DFT results

## cubic CsPbF3 in Pm-3m, -0.75% biaxial strain in the (001) plane
DFT-PBE results
density: 5.668 g/cm³
mean distance to the nearest neighbour: 2.639 Å
shortest distance from Cs to its first shell of neighbours: 3.439 Å
longest distance from Cs to its first shell of neighbours: 3.458 Å
strain normal to the (001) plane: 0.360 %
expt.: unstrained CsPbF3 (Pm-3m): density 6 g/cm³

## Ag3PS3 in R3c, lattice parameters set to Ag3AsS3 values
DFT-r2SCAN results
hole mass (harmonic mean over directions): 0.600 m_e

## NaScHf2O6 in Pmm2, pressurized to 1.5 GPa
DFT-PBEsol results
calculated smallest direct gap: 3.474 eV

## Al3As2Sb in Imm2
DFT-r2SCAN results
calculated band gap: 1.4 eV

## Li2SrSnS4 in I-42m, pressurized to 2 GPa
DFT-PBEsol results
calculated band gap: 2.4 eV
expt.: Li2SrSnS4 (I-42m) at ambient pressure: band gap 3.1 eV (powder, optical absorption edge)

## hcp Hf in P63/mmc
PET-OMat-S (machine-learned potential) results
lowest optical phonon at the zone centre (negative if imaginary): 73.17 cm⁻¹

## Sn2Ge2Se5S3, two-dimensional crystal, biaxially strained in plane by -1.2%
DFT (LDA) results
remark: doubtful
electron affinity: 5.8 eV

## LaTi2Ga2Sb in P4mm, at 2 GPa
DFT-PBE results
remark: doubtful
density of states within about 0.2 eV of the Fermi level: 0.857 states/eV per atom

## MgHgI4 in P-4m2
PBE+D3(BJ) results
remark: without LO-TO splitting
highest zone-center phonon frequency: 300 cm-1

## MgFeO3 in R-3, -1% [0001] uniaxial strain
DFT-PBEsol results
mean transverse strain: 0.269 %

## Mn2CoNiSb2 in R3m, at 6 GPa
DFT-PBEsol results
lattice constant a: 4.020 Å
lattice constant c: 19.75 Å
density: 8.489 g/cm³
mean distance to the nearest neighbour: 2.453 Å

## Hf2Au in I4/mmm
DFT-PBEsol results
density of states within about 0.2 eV of the Fermi level: 0.360 states/eV per atom
mean Fermi velocity: 4.920 10⁵ m/s

## simple cubic Ge
DFT-PBE results
density of states within about 0.2 eV of the Fermi level: 0.483 states/eV per atom
mean Fermi velocity: 14.10 10⁵ m/s
shear modulus (Hill average): 23.70 GPa
Young's modulus (Hill average): 63.74 GPa
elastic constant C11: 145.6 GPa
elastic constant C12: 29.80 GPa
expt.: Ge (Fd-3m): shear modulus 53 GPa, Young's modulus 132 GPa

## SbWAs3 in R-3c
DFT (LDA) results
calculated band gap: 0.0 eV

## W2Nb2Si3Ge in Pmm2
DFT-PBEsol results
density of states within about 0.2 eV of the Fermi level: 0.531 states/eV per atom

## Pt in Fm-3m
revTPSS results
bulk modulus: 291 GPa
expt.: bulk modulus 278.3 GPa (300 K)